First-principles data

formula & space group & system & experiment & method & remark & work function [eV] \\
\hline
PtZrSnSe6 & - & In substituting for Sn in a sheet, 1 in 4 & - & RPBE & - & 5.57 \\
Ag$_{2}$La & Imma, orthorhombic & (110) surface, 4.0 Å film & - & r2SCAN+SOC & - & 2.98 \\
PdPtW & Imm2, orthorhombic & (100) surface, 6.9 Å film & - & rev-vdW-DF2 & - & 5.10 \\
AsCe$_{2}$N & R-3m, rhombohedral & (11-20) surface, 5.6 Å film & - & r²SCAN & - & 2.93 \\
Ta$_{2}$Si (ditantalum silicide) & I4/mcm, tetragonal & (101) surface, 5.8 Å film & - & PBE & - & 3.63 \\
triclinic ruthenium tetraphosphide & - & (001) surface, 4.6 Å film & - & PBE & - & 4.96 \\
ordered Ba$_{0.5}$Sr$_{0.5}$Si$_{2}$ & I-4m2, tetragonal & (100) surface, 4.5 Å film & - & WC & doubtful & 1.90 \\
AgF$_{6}$PdRb$_{2}$ & I4/mmm, tetragonal & (100) surface, 12.2 Å film & - & r²SCAN & - & 5.40 \\
N$_{3}$TiZr$_{2}$ & P-3m1, trigonal & (10-10) surface, 5.5 Å film & - & PBE & - & 3.58 \\
MnPtS4 & P2/m & sheet, 2 layers & - & LDA & - & 5.93 \\
ordered ZrSi$_{0.5}$Ge$_{0.5}$ & Pmn2$_{1}$, orthorhombic & (100) surface, 11.5 Å film & - & r2SCAN+D3(BJ) & - & 3.48 \\
Hg$_{2}$Mg & C2/m, monoclinic & (001) surface, 13.5 Å film & - & r²SCAN & doubtful: the cells may differ in a second way, such as a distortion that only some of them made, so their differences needn't come from the stated change & 3.96 \\
cubic palladium diselenide & - & (001) surface, 9.4 Å film & PdSe2 (puckered pentagonal layered, Pbca): work function 4.88 eV (film, 20 layers, Kelvin probe force microscopy) & r²SCAN & - & 4.99 \\
ordered W$_{0.5}$Mo$_{0.5}$ & Cmmm, orthorhombic & (010) surface, 4.4 Å film & - & PBEsol & - & 4.55 \\
MoNbS$_{4}$ & Cm, monoclinic & 2D sheet, 1 layer & - & PBE+D3(BJ) & - & 5.96 \\
AuCuHf$_{2}$Zr$_{2}$ & C2/m, monoclinic & (100) surface, 22.5 Å film & - & PBE & - & 3.90 \\
hexagonal diplatinum silicide & - & (10-10) surface, 22.5 Å film & Pt2Si (I4/mmm): work function 5.17 eV (photoemission in ultrahigh vacuum) & r²SCAN & - & 5.15 \\
FeB-type zirconium monosilicide & - & (100) surface, 3.5 Å film & - & r²SCAN & - & 2.93 \\
CaSi & - & (001) film, about 10 Å thick, with Sr for the outermost Ca & - & r²SCAN & - & 2.87 \\
B20 ruthenium monosilicide & - & (001) surface, 4.7 Å film & - & PBE & - & 4.63 \\
MnP-type palladium monosilicide & Pnma, orthorhombic & (100) surface, 11.2 Å film & - & r²SCAN & - & 4.93 \\
bcc Fe & Im-3m & (001) surface, 4.2 Å film & work function 4.68 eV (bcc, single crystal, (001) face) & PBE & - & 3.33 \\
CoTi & - & (110) film, about 8 Å thick & - & revPBE & - & 3.98 \\
TiVCN & P4/mmm & (110) surface, 6.2 Å film & - & r²SCAN & - & 3.51 \\